When orthorhombic Cd4S2TeSe in Amm2 is calculated with Stillinger-Weber (force field), the polycrystalline transverse sound velocity is 2.406 km/s and the Debye characteristic temperature from elastic data is 263.2 K.
When cubic NbFeCoSi in F-43m (-3% [110] uniaxial strain) is calculated with CHGNet 0.3.0 (machine-learned potential), the mean atomic volume is 13 A^3/atom.
When tetragonal Ge2SiC in P-4m2 (ε_biax = -1% in the (001) plane) is calculated with PET-MAD-S 1.6 (machine-learned potential), the mean atomic volume is 16 A^3/atom.
When Mg2TiGeO6 in R3 (on the lattice of Mg2SnGeO6) is calculated with DFT (PBE), the conduction-band effective mass is 1.24 m₀.
We ran PET-OMat-S (machine-learned potential) on orthorhombic TaTiN2 in Imm2 (ε_biax = +1% in the (010) plane) and found that its mean atomic volume is 11 A^3/atom.
We ran PET-MAD-S 1.6 (machine-learned potential) on AuSn3 in Pm-3m and found that its K0 is 59 GPa.
When cubic BaSrTi2O6 in Fm-3m (-1% [110] uniaxial strain) is calculated with DFT (r2SCAN), the mean atomic volume is 12 A^3/atom.
We ran DFT-LDA on monoclinic PtNi3GeSi3 in Pm and found that its density of states within about 0.2 eV of the Fermi energy is 0.300 states/eV per atom.
We ran DFT (PBEsol) on WPH in P-6m2 (on the lattice of WPF) and found that its calculated band-gap energy is 0.0 eV.
We ran HSE06@PBE on orthorhombic Al2B2N3As in Pmm2 (at a pressure of 4 GPa) and found that its calculated min. direct gap is 1.387 eV.
When hexagonal KSn2AsBr2 in P-6m2 is calculated with PET-MAD-S 1.6 (machine-learned potential), the mean atomic volume is 31 A^3/atom.
We ran PET-OMAD-S+D3(BJ) (machine-learned potential) on 2H-CuGaO2 in P63/mmc (ε_biax = +1% in the (0001) plane) and found that its lowest optical phonon frequency at Γ (imaginary shown as negative) is 44.00 1/cm.
We ran DFT (PBE) on cubic Mo3Sb7 in Im-3m (at a pressure of 2 GPa) (remark: doubtful) and found that its density of states within about 0.4 eV of the Fermi energy is 0.720 states/eV per atom.
We ran DFT (PBEsol) on NaZnHI2 in Pmmm and found that its ΔHf is -0.6 eV/atom.
When a freestanding sheet of MoSSe is calculated with DFT (PBEsol), the calculated band-gap energy is 1.7 eV.
We ran PBE0@PBE on tetragonal CdHg3Br8 in P-42m (ε_biax = +2% in the (001) plane) and found that its calculated min. direct gap is 3.282 eV.
We ran DFT (PBEsol) on CuPt-ordered In2PAs in R3m (+1% biaxial strain in the (0001) plane) and found that its lowest optical phonon frequency at Γ (imaginary shown as negative) is 46.32 1/cm.
When orthorhombic MgSiAs2 in Pna21 is calculated with DFT (PBE), the lowest optical phonon frequency at Γ (imaginary shown as negative) is 60.30 1/cm.
When triclinic InGaAl2Sb4 in P1 (P1 ordering, 50% unlike pairs) is calculated with DFT (PBEsol) (remark: doubtful: it includes the strain energy of another functional's geometry), the energy measured from that of the Cm ordering with an unlike-pair fraction of 46% is 0.625 meV/atom.
When FeAsCl in Pmn21 (at 5 GPa) is calculated with DFT (PBEsol), the distance from Cl to its farthest first-shell neighbor is 2.361 Å and the volumetric strain is -4.590 %.
When orthorhombic SnZn2O3 in Immm is calculated with PET-OMat-S (machine-learned potential), the mean atomic volume is 12 A^3/atom.
When tetragonal Na4CuFeF8 in I4/mcm is calculated with PBE+U, the maximum spin magnetic moment on a single atom is 3.800 μ_B.
Experimentally, CoSi (P213) has a formation enthalpy of -95 kJ/mol (give or take 0.021, at 298 K, by Knudsen effusion mass spectrometry). When CsCl-type CoSi in Pm-3m is calculated with SevenNet-0 (machine-learned potential), the ΔHf is -0.4 eV/atom.
When tetragonal Fe6PtAu in P4/mmm is calculated with DFT (PBE), the density of states within about 0.2 eV of the Fermi energy is 0.964 states/eV per atom, the spin polarization P close to the Fermi level is -67.90 % and the maximum spin magnetic moment on a single atom is 2.708 μ_B.